Calculated properties

Ba3Sr(O2)4 (C2/m) / hybrid DFT (HSE06) / computed minimum direct energy gap 3.95 eV
Ag2HgSnTe2S2 (C2) / hybrid DFT (HSE06) / computed minimum direct energy gap 0.65 eV / computed band gap with SOC 0.55 eV
tetragonal ordered In0.5Ga0.5N (P-4m2) / hybrid DFT (HSE06) / computed minimum direct energy gap 1.17 eV / computed band gap with SOC 1.16 eV; vs expt.: In0.5Ga0.5N (alloy, wurtzite, P63mc): band gap 1.75 eV (film, 295 K, optical absorption)
tetragonal Ba2O(O2) (I41/amd) / HSEsol / computed minimum direct energy gap 3.42 eV / computed band gap with SOC 3.38 eV / ρ_calc 6.04 g/cm³
rhombohedral ordered Ba0.375Ca0.625Te (R-3m) / hybrid DFT (HSE06) / computed minimum direct energy gap 2.15 eV / computed band gap with SOC 1.87 eV
monoclinic PbBi2O4 (C2) / vdW-DF-cx / computed minimum direct energy gap 1.07 eV
monoclinic Li2H4TeO6 (C2/m) / hybrid DFT (HSE06) / computed minimum direct energy gap 4.99 eV
orthorhombic K6TeS2 (Immm) / hybrid DFT (HSE06) / computed minimum direct energy gap 2.92 eV / computed band gap with SOC 2.78 eV / ρ_calc 2.08 g/cm³ / signed distance to the hull of all other phases (positive above) 17 meV per atom
Ca2LaCd2Ge2O8(AsO4) (Ibca) / hybrid DFT (HSE06) / computed minimum direct energy gap 3.94 eV
stannite CuZn2GaSe4 (I-42m) / hybrid DFT (HSE06) / computed minimum direct energy gap 1.76 eV / computed band gap with SOC 1.68 eV / ρ_calc 5.31 g/cm³ / signed distance to the hull of all other phases (positive above) 3 meV per atom
triclinic SrCa2Pb4S7 (P1) / hybrid DFT (HSE06) / computed minimum direct energy gap 2.42 eV
tetragonal Li2Zn3Sn2S8 (P-4) / hybrid DFT (HSE06) / computed minimum direct energy gap 2.75 eV / computed band gap with SOC 2.72 eV
rhombohedral RbYU2O8 (R-3m) / hybrid DFT (HSE06) / computed minimum direct energy gap 3.86 eV
monoclinic TiVO4 (C2/m) / DFT (r2SCAN) / computed minimum direct energy gap 0.74 eV
monoclinic RbSr3Cu11CoO16 (Cm) / hybrid DFT (HSE06) / computed minimum direct energy gap 2.46 eV / ρ_calc 4.99 g/cm³ / signed distance to the hull of all other phases (positive above) 19 meV per atom
Lu4Sc4GaAl7O24 (I41/a) / hybrid DFT (HSE06) / computed minimum direct energy gap 6.15 eV / ρ_calc 5.82 g/cm³ / signed distance to the hull of all other phases (positive above) 27 meV per atom
NaAlSe2 (I4/mcm) / hybrid DFT (HSE06) / computed minimum direct energy gap 3.51 eV / computed band gap with SOC 3.21 eV
monoclinic CsRbSnTeS2 (C2/m) / r2SCAN+rVV10 / computed minimum direct energy gap 1.30 eV
monoclinic CuMgSi3N5 (Cc) / r2SCAN+rVV10 / computed minimum direct energy gap 1.98 eV
orthorhombic Bi2TiO5 (Cmc21) / hybrid DFT (HSE06) / computed minimum direct energy gap 3.88 eV / computed band gap with SOC 3.60 eV
Sm2(O2)(SeO3)2·2H2O (P21/c) / hybrid DFT (HSE06) (remark: 4f levels left out) / computed minimum direct energy gap 4.84 eV / computed band gap with SOC 4.75 eV
trigonal GaS (P-3c1) / hybrid DFT (HSE06) / computed minimum direct energy gap 2.56 eV; vs expt.: GaS (hexagonal, P63/mmc): smallest direct gap 3.05 eV
rhombohedral CuTaO3 (R-3c) / hybrid DFT (HSE06) / computed minimum direct energy gap 2.14 eV; vs expt.: band gap 2.23 eV (powder, diffuse reflectance)
Sr4RuO6 (R-3c) / r2SCANh / computed minimum direct energy gap 1.53 eV / computed band gap with SOC 1.45 eV / ρ_calc 5.62 g/cm³ / signed distance to the hull of all other phases (positive above) -11 meV per atom